[r2SCAN+rVV10] triclinic C14H18F2N6O6 in P-1: volume per atom = 9 Å3/atom; vs expt.: volume = 9.21 Å³/atom (100 K, diffraction)
[r2SCAN] orthorhombic HfGa in Pbcm: volume per atom = 18 Å3/atom; vs expt.: volume = 18.35 Å³/atom (diffraction)
[r2SCAN] LiH3F4 in R-3c: volume per atom = 8 Å3/atom
[r2SCAN] monoclinic CsRe6S8Br3 in P2_1/c: volume per atom = 26 Å3/atom; vs expt.: volume = 24.45 Å³/atom (293 K, diffraction)
[r2SCAN+rVV10] monoclinic Ca3PI3 in P2_1/m: volume per atom = 33 Å3/atom; vs expt.: Ca3PI3 (I4132): volume = 33.35 Å³/atom (diffraction)
[r2SCAN] orthorhombic Mg2Pt4In3 in Cmce: volume per atom = 19 Å3/atom
[r2SCAN+rVV10] MnN2F2 in C2/m: volume per atom = 15 Å3/atom
[r2SCAN] monoclinic BiMgF5 in P2_1/c: volume per atom = 14 Å3/atom
[r2SCAN+rVV10] LaH2I in P-3m1: volume per atom = 21 Å3/atom
[r2SCAN] monoclinic Cu4Au3Ga2 in C2/m: volume per atom = 14 Å3/atom
[r2SCAN] orthorhombic MnPt2Al8 in Immm: volume per atom = 15 Å3/atom
[r2SCAN] hexagonal LiV2B6 in P6/mmm: volume per atom = 8 Å3/atom
[r2SCAN] orthorhombic SrLaAgS3 in Pnma: volume per atom = 24 Å3/atom
[r2SCAN] tetragonal Y5ZnGa2 in I4/mcm: volume per atom = 26 Å3/atom
[r2SCAN] monoclinic CoNi2Ir3 in C2/m: volume per atom = 13 Å3/atom
[r2SCAN+rVV10] hexagonal YHCl2 in P6_3/mmc: volume per atom = 19 Å3/atom
[r2SCAN+rVV10] H2I3 in Fdd2: volume per atom = 31 Å3/atom
[r2SCAN] monoclinic Ti3Pd4Zn2 in C2/m: volume per atom = 15 Å3/atom
[r2SCAN] monoclinic Y4W2Si3C3 in C2/c: volume per atom = 17 Å3/atom
[r2SCAN] monoclinic Sc3ZrTi2N6 in C2/m: volume per atom = 11 Å3/atom
[r2SCAN+rVV10] triclinic C22H12F8N6NiO2 in P-1: volume per atom = 10 Å3/atom
[r2SCAN] orthorhombic ScMn2SiC in Cmcm: volume per atom = 13 Å3/atom
[r2SCAN] orthorhombic Sr3Ag3In8 in Immm: volume per atom = 26 Å3/atom
[r2SCAN+U+rVV10] orthorhombic KNiBr3 in Pnma: volume per atom = 26 Å3/atom